| Crystal | Space group | Theory | Result | experimental value |
|---|---|---|---|---|
| AlZr2Si2 | Immm, #71 | DFT (r2SCAN) | net magnetic moment μ 0.00 μ_B/atom | - |
| Y3Al5O12 garnet | - | DFT (PBEsol) | volume per atom 10.8 Å³ per atom | volume 10.77 Å³/atom (293 K, diffraction) |
| Zn8TaZr3 | R3m, #160 | DFT (r2SCAN) | K_0 125 GPa | - |
| A15 Nb3Al | Pm-3n | DFT (r2SCAN) | net magnetic moment μ 0.00 μ_B/atom | - |